Measurements on CdZn3O4 (alloy, P63mc) find a band gap of 2.46 eV (film, near-band-edge luminescence). With r²SCAN+D3(BJ)-ATM, we obtain for CdZn3O4 in No. 160 (-2.4% biaxial strain in (11-20), no Poisson relaxation) a theoretical E_g (direct) of 0.530 eV.
With HSE06, we obtain for RbKZnSn in No. 11 (biaxially strained by +3.6% in the (001) plane) (remark: doubtful: the k-points may have missed a band edge, or a crossing of bands) a theoretical E_g (direct) of 1.003 eV.
Calculations on BaMgAsH in No. 156 with HSE06 yield a theoretical E_g (direct) of 2.948 eV.
With PBEsol, we obtain for Sc2Te2Se in No. 9 (under +1.5% shear between [010] and [001]) a theoretical E_g (direct) of 0.394 eV.
As measured, In0.75Ga0.25P (P63mc) has a band gap of 1.6 eV (nanostructure, 10 K, photoluminescence assigned to band-to-band emission). With LDA, we obtain for In3GaP4 in No. 115 (keeping the In3GaAs4 lattice) (remark: doubtful: the gap is so narrow that the bands may be crossed or inverted) a theoretical E_g (direct) of 0.035 eV.
Calculations on InSbS3 in No. 36 (keeping the InSbSe3 lattice) with HSE06+D3(BJ) yield a theoretical E_g (direct) of 1.678 eV.
With MN15-L, we obtain for LiCdInSe3 in No. 8 (biaxially strained by -1.2% in the (001) plane) a theoretical E_g (direct) of 1.694 eV.
Calculations on CsNaCd2P2 in No. 164 with HSE06 yield a theoretical E_g (direct) of 1.020 eV.